Within DFT (r2SCAN), Pd2Te in P63/mmc is found to have a C33 of 145.7 GPa, a C44 of 49.30 GPa, an isotropic Poisson ratio (VRH) of 0.392, a polycrystalline longitudinal sound velocity of 4.011 km/s, a polycrystalline transverse sound velocity of 1.688 km/s and a Debye temperature derived from elastic moduli of 211.0 K.
Co₃Fe₃Mn in Fmm2 was studied in MEAM (force field), where its G_VRH equals 64.47 GPa, its Young's modulus (Voigt–Reuss–Hill average) equals 174.1 GPa, its isotropic Poisson ratio (VRH) equals 0.350, its polycrystalline longitudinal sound velocity equals 5.826 km/s, its polycrystalline transverse sound velocity equals 2.798 km/s and its Debye temperature derived from elastic moduli equals 414.9 K.
Within TM, Co₂NbPt in Fm3̄m is found to have a near-Fermi-level density of states (DOS, window half-width ≈ 0.2 eV) of 1.516 states/eV per atom, a Fermi velocity averaged over the Fermi surface of 2.375 10⁵ m/s, a spin polarization P close to the Fermi level of -22.70 % and a maximum site-projected spin moment of 1.394 μB.
Bi₂Ga₂Te₅ in P3̄m1 was studied in r2SCAN+rVV10, where its formation energy per atom equals -0.22 eV atom⁻¹.
Within DFT (PBEsol), Nb₄Pd₃PtSi₈ in I4̄2m is found to have a mean atomic volume of 14.9 A^3/atom.
ordered Mg₀.₄Cd₀.₆S₀.₆Se₀.₄ in Imm2 (uniaxial [001] strain of +0.5%) was studied in DFT (r2SCAN), where its mean atomic volume equals 25.6 A^3/atom.
Within r2SCAN+D3(BJ), C₄H₉P₇ in P2₁/m (remark: doubtful: it includes the strain energy of another functional's geometry) is found to have a formation energy per atom of 0.19 eV atom⁻¹.
When unstrained FeNi3 (phase not stated) is measured, the ordered moment is 2.97 μB (for Fe, ordered alloy, order about 0.9 assumed, neutron diffraction). Within DFT (PBEsol), FeNi₃ in Pmmn ((001) biaxial strain, ε = -1%) is found to have a near-Fermi-level density of states (DOS, window half-width ≈ 0.2 eV) of 0.847 states/eV per atom, a spin polarization P close to the Fermi level of -58.80 %, a maximum site-projected spin moment of 2.696 μB, a strain energy of 2.444 meV atom⁻¹ and a direction-averaged in-plane stress σip (positive for tension) of -4.092 GPa.
Ge₄Ni₃PtRh₄ in P4̄3m (under an applied pressure of 12 GPa) was studied in vdW-DF-cx, where its near-Fermi-level density of states (DOS, window half-width ≈ 0.4 eV) equals 0.425 states/eV per atom.
Within DFT (r2SCAN), Zr2Ni12Si7 in P-3 (-3.6% biaxial strain in the (11-20) plane, other dimensions held) is found to have a calculated band gap of 0.00 eV.
Within PET-MAD-S 1.6 (machine-learned potential), SrAu4As4 in I4/m (remark: without LO-TO splitting) is found to have a maximum zone-center phonon frequency (no LO-TO splitting) of 211 1/cm.
As measured, PbGe4O9 (C2) has a = 7.328, b = 11.447 Å (diffraction structure determination, on the paper's own axes). As measured, unstrained PbGe4O9 (otjisumeite) has a density of 5.77 g/cm³ (single crystal, calculated from X-ray cell). γ-lead tetragermanate (uniaxial [100] strain of +2.4%) was studied in DFT (r2SCAN), where its length of lattice vector a equals 7.543 Å, its unit-cell parameter b equals 11.42 Å, its c-axis length equals 4.657 Å, its ρ_calc equals 5.889 g/cc, its mean nearest-neighbour (NN) spacing equals 1.811 Å and its min. Ge–1NN distance equals 1.738 Å.
CoGaNiTa in F4̄3m (constrained to the TaCoNiAl lattice) was studied in HSE12s, where its net magnetization equals 0.54 μ_B/atom.
AlInTe₄Zn in I4̄ was studied in DFT (r2SCAN), where its mean atomic volume equals 32.9 A^3/atom.
IrRbS₂ in P6₃/mmc was studied in DFT (r2SCAN), where its Debye temperature derived from elastic moduli equals 302.7 K.
AgCaLa in I4mm was studied in DFT (PBEsol), where its calculated band gap equals 0.00 eV.